DFT results

At the r²SCAN level, YFe2Si2 (I4/mmm) shows a spontaneous magnetization of 0.75 T and a spin polarization of the density of states at the Fermi level of 13 %.
At the r²SCAN level, CeIr3B2 (P6/mmm) shows a spontaneous magnetization of 0.12 T and a spin polarization of the density of states at the Fermi level of 14 %.
According to r2SCAN+rVV10, Fr2KGdBr6 (Fm-3m) has a spontaneous magnetization of 0.20 T.
At the r²SCAN level, Sc2CuGe2 (C2/m) shows a spontaneous magnetization of 0.052 T and a spin polarization of the density of states at the Fermi level of -22 %.
According to r2SCAN+U, PbPuV2O8 (C2/m) has a spontaneous magnetization of 0.24 T.
According to r²SCAN, Mn4Co3Ni (P4/mmm) has a spontaneous magnetization of 2.13 T and a spin polarization of the density of states at the Fermi level of 87 %.
At the r2SCAN+U level, Np(BF4)3 (P6_3/m) shows a spontaneous magnetization of 0.22 T.
At the r2SCAN+U level, MnNpO4(OH)2 (P-1) shows a spontaneous magnetization of 0.43 T.
According to r2SCAN+rVV10, C12H20N2O2 (C2/c) has a spontaneous magnetization of 0.083 T.
According to r²SCAN, Nb3Co5 (Cmmm) has a spontaneous magnetization of 0.52 T and a spin polarization of the density of states at the Fermi level of 33 %.
At the r2SCAN+U level, tokyoite (Ba2MnV2O8(OH)) shows a spontaneous magnetization of 0.23 T.
According to r2SCAN+U, BaCaCrF7 (P2/c) has a spontaneous magnetization of 0.25 T.
At the r2SCAN+U level, Ni2Mn3Ti(PO4)6 (P1) shows a spontaneous magnetization of 0.19 T.
At the r2SCAN+rVV10 level, Ba8PdZn2 (C2/m) shows a spontaneous magnetization of 0.001 T and a spin polarization of the density of states at the Fermi level of -25 %.
At the r2SCAN+rVV10 level, TlEuI3 (Cmcm) shows a spontaneous magnetization of 0.40 T.
At the r2SCAN+rVV10 level, La6PdSb2 (P-62m) shows a spontaneous magnetization of 0.035 T and a spin polarization of the density of states at the Fermi level of -19 %.
According to r²SCAN, Y4IrSi3 (Pmm2) has a spontaneous magnetization of 0.028 T and a spin polarization of the density of states at the Fermi level of 6 %.
According to r2SCAN+U, Ca2AlTiO5 (Cc) has a spontaneous magnetization of 0.10 T.
At the r²SCAN level, WNi4Cu (C2/m) shows a spontaneous magnetization of 0.099 T and a spin polarization of the density of states at the Fermi level of -12 %.
Experimentally, Co0.75Mn0.25 (alloy, Fm-3m) has a saturation moment per atom of 0.5 μB (magnetisation). At the r²SCAN level, MnCo3 (P-6m2) shows a spontaneous magnetization of 2.23 T and a spin polarization of the density of states at the Fermi level of -64 %.
At the r2SCAN+U level, AcUZrO6 (P-31c) shows a spontaneous magnetization of 0.079 T.
At the r2SCAN+U level, Sr3Co2AmO8 (P1) shows a spontaneous magnetization of 0.58 T and a spin polarization of the density of states at the Fermi level of 100 %.
According to r²SCAN, TaFe4Al (F-43m) has a spontaneous magnetization of 1.16 T and a spin polarization of the density of states at the Fermi level of 19 %.
At the r2SCAN+rVV10 level, EuPb2P2 (R-3m) shows a spontaneous magnetization of 0.59 T and a spin polarization of the density of states at the Fermi level of 70 %.